SnSi8C (R3m) was studied in r2SCAN meta-GGA, where its lowest ω_opt(Γ) (< 0 if imaginary) equals 59.20 1/cm.
trigonal Al2 Ga1 P2 Sb1 (P3m1) was studied in GGA-PBEsol (remark: without LO-TO splitting), where its highest optical phonon frequency at Γ equals 411 1/cm.
Within GGA-PBEsol, trigonal Be1 Cd2 Te6 Zn3 (P3m1) is found to have a bulk modulus of 48 GPa.
Within HLE17, tetragonal Ca1 Cs1 F4 Rb1 (I4mm) (remark: doubtful) is found to have a hole effective mass (harmonic mean over directions) of 4.668 m_e.
Within r2SCAN+SOC, orthorhombic Al1 Ru1 Ti1 (Cmcm) is found to have a ΔH_f of -0.61 eV atom⁻¹.
Measurements on Cu2GeSe3 (Cc) find a volume of 21.48 Å³/atom (293 K, diffraction). Cu2GeSe3 (P31m) was studied in GGA-PBEsol, where its mean atomic volume equals 21.4 Å3/atom.
tetragonal Ca1 Cu1 Ge2 Si1 (I4mm) was studied in GGA-PBEsol, where its lowest ω_opt(Γ) (< 0 if imaginary) equals 106.8 1/cm, its 300 K lattice-scattering resistivity in the basal plane equals 12.74 μΩ·cm, its e-ph resistivity at 300 K (I ∥ c) equals 63.67 μΩ·cm, its electron-phonon coupling constant λ equals 0.443 and its electron MFP at 300 K equals 10.90 nm.
cubic Ag1 Al1 Ir1 Zr1 (F-43m) was studied in PBEsol+SOC, where its calculated E_g equals 0.00 eV.